Compound & Symmetry & Case & Method & Remark & Result & experimental value \\
\hline
ordered Ge$_{1.5}$Si$_{1.5}$N$_{4}$ & C2, #5 & Vac$_{Ge}^{0}$ (site 2 of 2), vs. pure elements, 28 atoms/cell & LDA & doubtful: it includes the strain energy of another functional's geometry & formation energy 9.34 eV & - \\
Lu$_{4}$SO$_{5}$ & C2, #5 & - & MACE-MPA-0+D3(BJ) (machine-learned potential) & - & K$_{0}$ 124 GPa & - \\
Fe$_{2}$Pt$_{8}$Co$_{5}$Ni & I$\bar{4}$2m, #121 & - & SevenNet-l3i5 (machine-learned potential) & - & K$_{0}$ 227 GPa & - \\
In2GaAsSb2 & P3m1 & (11-20) surface, 6.7 Å film & GGA-PBE & - & ⟨d$_{NN}$⟩ 2.672 Å; extent of the slab's atomic coordinates along the surface normal 5.301 Å; shortest interatomic distance d$_{min}$ 2.461 Å & - \\
ordered Hg$_{0.5}$Zn$_{0.5}$Se & P3m1, #156 & (11$\bar{2}$0) face, film 8.3 angstroms in thickness & RPBE & - & E$_{vac}$ − E$_{CBM}$ 4.19 eV & - \\
Pt2Mo-type VNi$_{2}$ & - & (001) face, film 7.5 angstroms in thickness & GGA-PBEsol & - & DOS within ~0.2 eV of E$_{F}$ 1.424 states/eV per atom & - \\
ordered GaSb$_{0.75}$As$_{0.25}$ & P$\bar{4}$3m, #215 & - & GGA-PBEsol & - & DOS within ~0.4 eV of E$_{F}$ 0.037 states/eV per atom; mixing energy relative to GaSb and GaAs in the F$\bar{4}$3m structure 19.47 meV/atom & - \\
ZrSi2N4 & Pm & O substituting for N (site 3 of 8), 6.25% O & GGA-PBE & - & total spin magnetic moment of the cell 1 μB; largest on-site spin moment 0.116 μB & - \\
C40 vanadium disilicide & - & (0001) face, film 8.5 angstroms in thickness & PW91 & - & DOS within ~0.2 eV of E$_{F}$ 0.715 states/eV per atom & - \\
AgIn$_{2}$ & P$\bar{3}$m1, #164 & (10$\bar{1}$1) face, film 8.1 angstroms in thickness & GGA-PBE & - & ⟨d$_{NN}$⟩ 2.859 Å; extent of the slab's atomic coordinates along the surface normal 7.609 Å; shortest interatomic distance d$_{min}$ 2.783 Å & - \\
CrB-type zirconium monosilicide & - & Vac$_{Si}^{0}$, supercell size: 24 atoms & GGA-PBEsol & - & mean outward displacement of first-shell atoms from the defect site -0.018 Å; maximum host-atom displacement 0.109 Å & - \\
tin(II) oxide & Pmn2$_{1}$, #31 & sheet, number of layers: 1 & rVV10 & - & ionisation energy 5.56 eV & SnO (P4/nmm): ionisation energy 4.65 eV (film, p-type, measured in air, photoelectron spectroscopy in air) \\
BaPtZnGa & R3m, #160 & Vac$_{Ba}^{0}$, supercell size: 32 atoms & GGA-PBEsol & - & mean outward displacement of first-shell atoms from the defect site -0.018 Å; maximum host-atom displacement 0.646 Å & - \\
Li6CdTl5 & P3m1 & - & GGA-PBEsol & - & unit-cell edge length a 4.790 Å; c-axis length 12.18 Å & - \\
silver indium disulfide & Pna2$_{1}$, #33 & (010) face, film 4.1 angstroms in thickness & PET-MAD-S 1.6+D3(BJ) (machine-learned potential) & - & surface energy 0.48 J m⁻² & - \\
Ca$_{2}$ZrHfO$_{6}$ & R3m, #160 & - & GGA-PBE & - & mean atomic volume 14.2 Å³ per atom & - \\
LiMgVO$_{4}$ & Cmcm, #63 & Cd$_{Li}$, 1 of 4 replaced & GGA-PBEsol & - & calculated max. energy gap near E$_{F}$ 3.013 eV; calculated gap between the highest occupied and lowest unoccupied levels 0.089 eV & undoped LiMgVO4 (Cmcm): band gap 3.43 eV (powder, UV-Vis diffuse reflectance) \\
Sr$_{2}$CuO$_{2}$I$_{2}$ & - & sheet & r²SCAN & - & DOS within ~0.4 eV of E$_{F}$ 0.142 states/eV per atom & - \\
Cd4HgTe5 & Imm2 & (100) surface, 4.6 Å film & PET-OMat-S (machine-learned potential) & - & surface energy 0.14 J m⁻² & - \\
corundum-type dititanium trioxide & - & (0001) face, film 4.7 angstroms in thickness & LDA & doubtful: it includes the strain energy of another functional's geometry & surface energy 1.51 J m⁻² & - \\
YInSiGeO$_{7}$ & P1, #1 & - & LDA & - & E$_{f}$ -2.74 eV per atom & - \\
GaBi$_{2}$SbTe$_{6}$ & - & sheet & AM05 & - & ionisation energy 4.92 eV & - \\
Sb4S3Te3 & Cm & sheet, 1 layer & HSE06@PBE & - & calculated minimum direct band gap 1.371 eV & - \\
trilithium bismuthide & P6$_{3}$/mmc, #194 & - & PBE+D3(BJ) & - & E$_{f}$ -0.57 eV per atom & Li3Bi (Fm-3m): formation enthalpy -55.5 kcal/mol (298 K) \\